Calculated properties

Calculations on Sr2LaAl2O7(0 0 1) surface (space group I4/mmm, No. 139) with DFT-r2SCAN yield a vacuum work function of 4.11 eV.
With an estimate of Ce³⁺'s light (PBEsol ΔSCF and a learned potential's force constants), we obtain for Li8Sr3Ca3Si4N12 (space group P2, No. 3) an estimated Ce³⁺ Stokes shift of 0.21 eV and an est. emission FWHM per band (Ce³⁺ doublet, 300 K) of 194 meV.
With r2SCANh, we obtain for K16Ti15OsS40 (space group P1, No. 1) a calculated fundamental gap including spin–orbit effects of 1.43 eV, a density of 2.69 g/cc and a signed distance to the hull of all other phases (positive above) of 43 meV per atom.
Calculations on K(H2S)(SeH) (space group Cm, No. 8) with r2SCAN+rVV10 yield a stabilisation energy of the self-trapped hole relative to the delocalised hole of 0.71 eV and a single-particle level of the hole polaron measured from the VBM of 2.21 eV.
With DFT-r2SCAN, we obtain for CsPt3Ga4 (space group P4/mmm, No. 123) a bulk modulus B_0 of 36 GPa.
With DFT-r2SCAN, we obtain for ScAsSe (space group P4/nmm, No. 129) a weighted surface energy of the Wulff shape of 0.50 J/m^2, a Wulff area fraction of the main facet family of 41 %, a flatness of the Wulff construction of 1.55, an elongation of the equilibrium crystal shape of 1, a sphericity of the Wulff shape of 0.89 and a formation energy of a 5 nm nanoparticle of -1.302 eV atom⁻¹.
With DFT-r2SCAN, we obtain for Y2ZnGa2O7 (space group Pnnm, No. 58) a static k value of 13.1.
Calculations on Gd4Cr4SiO20 (space group I41/a, No. 88) with DFT-r2SCAN yield an elastic shear modulus of 44 GPa and a modulus of elasticity in tension of 116 GPa.
Calculations on Hg3ZnTeS3 (space group R3m, No. 160) with DFT-HSE06 yield a calculated direct band gap of 0.71 eV and a calculated fundamental gap including spin–orbit effects of 0.59 eV.
With DFT-r2SCAN, we obtain for iron monosilicide(1 1 0) surface (space group C2/m, No. 12) a surface energy σ of 1.87 J/m^2.
With DFT-r2SCAN, we obtain for the (114) surface of Hf3ZrO8 (space group I-42m) a surface energy σ of 1.33 J/m^2.
With r2SCAN+rVV10, we obtain for Pt3Bi4Te2 (space group P31m) a total magnetic moment per atom of 0.00 μB/atom.
Calculations on LiB26N26 (space group P-3, No. 147) with r2SCAN+D4 yield an elastic shear modulus of 100 GPa and a modulus of elasticity in tension of 246 GPa.
Calculations on Li3CoSn2O8 (space group P-1, No. 2) with DFT-r2SCAN yield a total magnetic moment per atom of 0.00 μB/atom.
With DFT-PBEsol, we obtain for RhIr4 (space group I4/m, No. 87) a bulk modulus B_0 of 371 GPa.
With DFT-PBEsol, we obtain for Fe7Rh2Al (space group P4/mmm) an atomic volume of 11.8 Å³ per atom.